First-principles data

Crystal & Symmetry & System & experiment & Functional & Remark & Result \\
\hline
rhombohedral ordered Cd$_{0.75}$Mg$_{0.25}$Se$_{0.5}$S$_{0.5}$ & R3m & 2 + 2 superlattice & - & PET-MAD-S 1.6 (machine-learned potential) & - & ΔE$_f$ -0.98 eV/atom \\
Ta2AsP & Imm2 & 3 + 3 superlattice & - & GGA-PBEsol & - & density of electronic states g(E) within roughly 0.4 eV on either side of the Fermi level 0.198 states/eV per atom \\
cubic Ca$_3$MgN & Pm-3m & - & - & LAK & doubtful: it includes the strain energy of another functional's geometry & ΔE$_f$ -0.47 eV/atom \\
MgMnW2O8 & P-1 & 2/2 superlattice & - & r²SCAN & not the ground state & volume per atom 11.2 Å³ per atom \\
cubic Ta$_6$RhSb & Pm-3 & 1 + 1 superlattice & - & r2SCAN+SOC & - & density of electronic states g(E) within roughly 0.4 eV on either side of the Fermi level 0.957 states/eV per atom \\
NiAs-type AlAs & P63/mmc & - & AlAs (F-43m): shear modulus = 42.4 GPa, Young's modulus = 116 GPa & PET-MAD-S 1.6 (machine-learned potential) & - & Voigt–Reuss–Hill shear modulus 28.69 GPa; Hill Young's modulus E$_H$ 77.79 GPa; C$_{11}$ 143.4 GPa; C$_{12}$ 63.62 GPa; C$_{13}$ 58.13 GPa; C$_{33}$ 162.4 GPa \\
tetragonal ordered TiZn$_{0.5}$Cd$_{0.5}$Mg$_2$ & P4/mmm & 1 + 1 superlattice & - & LDA & not the ground state & net magnetization 0.00 μB per atom \\
orthorhombic ordered Sr$_{0.5}$Ca$_{0.5}$NiSnGe$_2$ & Amm2 & 1 + 1 superlattice & - & WC & - & density of electronic states g(E) within roughly 0.4 eV on either side of the Fermi level 0.370 states/eV per atom \\
delafossite silver indium oxide & R-3m & - & volume = 14.63 Å³/atom (diffraction) & HSE06 & - & volume per atom 14.9 Å³ per atom \\
TaNbCSe$_2$ & - & 2D sheet & - & r2SCAN+D3(BJ) & doubtful & workfunction 5.15 eV \\
rhombohedral Nb$_2$Mo$_2$C$_3$ & R3m & 4 + 4 superlattice & - & r²SCAN & - & ΔE$_f$ -0.36 eV/atom \\
boron monoselenide & - & 2D sheet, two layers, turned 180°, Se over B & - & HSE06+D3 & - & calculated minimum direct energy gap 4.001 eV; binding energy per unit area between the two layers 0.217 J/m² \\
orthorhombic SnPbBiSbO$_4$Cl$_2$ & Amm2 & 1 + 1 superlattice & - & LAK & - & ΔE$_f$ -1.56 eV/atom \\
tetragonal ordered NbAl$_{0.5}$Ga$_{0.5}$ & I-4m2 & 1 + 1 superlattice & - & PET-OMat-S (machine-learned potential) & - & Voigt–Reuss–Hill shear modulus 70.29 GPa; Hill Young's modulus E$_H$ 181.3 GPa; maximum zone-centre vibrational frequency of the computational cell 406.6 1/cm; isotropic Poisson ratio (VRH) 0.289; isotropic aggregate V$_P$ 5.857 km/s; shear sound speed (polycrystalline) 3.188 km/s \\
monoclinic IrGaSi & P2/c & 2 + 2 superlattice & - & GGA-PBEsol & - & ΔE$_f$ -0.52 eV/atom \\
cubic Cu$_3$Li & Pm-3m & - & - & SCAN+rVV10 & - & volume per atom 11.3 Å³ per atom \\